rock-salt MgSe (space group Fm-3m), (001) surface, 10.9 Å film by HSE06@PBE => computed smallest direct gap 3.272 eV; vs expt.: bulk MgSe (zincblende, F-43m): band gap 4.0 eV
alpha-germanium telluride (space group R3m), (11-20) surface, film 8.4 angstroms in thickness by HSE06@PBE => computed smallest direct gap 1.262 eV
hafnium oxide, (001)-cut slab, roughly 10 Å in thickness, outermost O sites occupied by S by HSE06@PBE => computed smallest direct gap 4.020 eV
B4 magnesium oxide, (10-10) surface, film 14.3 angstroms in thickness by r2SCAN => computed smallest direct gap 3.672 eV; vs expt.: bulk MgO (rock-salt, Fm-3m): band gap 7.8 eV (approximate)
clinoenstatite-type magnesium metagermanate, (001) surface, film 5.1 angstroms in thickness by PBE => computed smallest direct gap 2.983 eV; vs expt.: bulk MgGeO3 (Pbca): optical gap 5.68 eV (polycrystal, 295 K, diffuse reflectance)
Zn4S3Se (space group Cm), (010) surface, 7.7 Å film by PBEsol => computed smallest direct gap 2.548 eV
magnesium indium selenide (space group R-3m), isolated sheet, 2-layer slab by HSEsol => computed smallest direct gap 1.321 eV
GaAlO₃ (space group R3c) by PBE+D3 => computed smallest direct gap 3.997 eV; vs expt.: GaAlO3 (alloy, R-3c): band gap 6.45 eV (film, XPS energy-loss onset)
YSc₂In₂N₅ (space group Imm2), (010) surface, film 6.9 angstroms in thickness by r2SCAN => computed smallest direct gap 1.213 eV
In₃GaTe₂Se₂ (space group Cm), isolated sheet, 1 ML by PBE0@PBE => computed smallest direct gap 2.604 eV
CdSnI3Br (space group Cm) by rev-vdW-DF2 => computed smallest direct gap 2.171 eV
BeSnP2 (space group I-42d), (110) surface, 3.8 Å film by PBE => computed smallest direct gap 1.390 eV
ordered Cd₀.₅Zn₀.₅Te (space group P3m1), (11-20) surface, film 4.5 angstroms in thickness by HSE06 => computed smallest direct gap 3.195 eV
gamma-aluminum hydride by r2SCAN => computed smallest direct gap 3.969 eV; vs expt.: AlH3 (R-3c): optical gap 3.72 eV (powder, UV-vis diffuse reflectance absorption edge)
ordered Sn₀.₅Ge₀.₅Se (space group P2₁/m) by HSE06@PBE => computed smallest direct gap 1.252 eV
La2YLuO6 (space group P3m1), (11-20) surface, 7.6 Å film by PBEsol => computed smallest direct gap 2.858 eV